First-principles data

Within DFT-r2SCAN, B1 GeC(001) (10.8 Å slab) is found to have a γ_surf of 0.77 J/m^2. Within WC, a sheet of α-PbO (space group P4/nmm) (1 layer) (remark: doubtful: it includes the strain energy of another functional's geometry) is found to have a ΔH_f of -1.06 eV atom⁻¹. Sn8Sb4Br3Cl (space group R-3m) was studied in DFT-PBE, where its ΔH_f equals -0.29 eV atom⁻¹. A neutral S vacancy in CuZnS2 (space group P-4m2) (32-atom cell) was studied in DFT-r2SCAN, where its mean radial displacement of the defect's first coordination shell (positive outward) equals 0.536 Å and its largest host-atom relaxation distance equals 0.540 Å. When SiO2 (amorphous, fused silica) is measured, the band gap is 9.0 eV (298 K). orthorhombic tridymite (SiO2) (space group C222_1) was studied in DFT-PBE, where its calculated E_g equals 6.84 eV. Within DFT-PBE, triclinic ScIn3Ga4N8 (space group P1) is found to have an orientationally averaged effective hole mass (harmonic average) of 0.433 mₑ. Within vdW-DF, tetragonal La2Ni2In(100) (space group P4/mbm) (11.3 Å slab) is found to have an electron work function of 2.11 eV. tetragonal YInV2O8 (space group I-4) was studied in DFT-PBE (remark: doubtful), where its CBM effective mass equals 2.17 mₑ. Within DFT-PBEsol, a (110) film of FeCo (thickness ≈ 10 Å, Ti substituted for the outermost Co) (remark: doubtful) is found to have a net magnetization of 1.43 μB/atom. Within DFT-PBEsol, Cl-site S in tetragonal CsKHCl (space group P4mm) (substituted fraction x = 1/8) is found to have a unit cell dimension a of 4.355 Å, a length of lattice vector c of 6.793 Å, a mean distance between the dopant and its 6 nearest neighbours of 3.137 Å and a per-atom volume change ΔV/V_0 of -1.083 %. tetragonal CoNi4Al5(110) (space group P4/mmm) (4.0 Å slab) was studied in DFT-r2SCAN, where its density of states within about 0.2 eV of the Fermi energy equals 0.823 states/eV per atom. Within DFT-r2SCAN, the (10-10) surface of 2H-SiC (space group P63mc) (5.4 Å film, hydrogen-capped) (remark: doubtful: it includes the strain energy of another functional's geometry) is found to have an E_surf with the bulk solid and H2 molecules as reference states of -0.003 J/m^2. Within PET-OMAD-S (machine-learned potential), trigonal TaNbC(11-20) (space group P3m1) (7.8 Å slab) is found to have a γ_surf of 3.33 J/m^2. Measurements on NiAs (P63/mmc) find a formation enthalpy of -72 kJ/mol (hexagonal, 298 K). Within r²SCAN+rVV10, niccolite (NiAs) (remark: doubtful: it includes the strain energy of another functional's geometry) is found to have a ΔH_f of -0.32 eV atom⁻¹. Experimentally, Ga2PAs (alloy, F-43m) has a band gap of 2.0 eV (300 K). Within HSE06@PBE, CuAu-ordered Ga2PAs (space group P-4m2) is found to have a calculated largest eigenvalue gap in the neighborhood of the Fermi level of 1.849 eV and a calculated HOMO-LUMO gap of 1.849 eV. Within DFT-PBE, In-site Cd (next to 2 N) in tetragonal In4NSb3 (space group P-4m2) (25% Cd substitution) is found to have a density of states within about 0.4 eV of the Fermi energy of 0.245 states/eV per atom.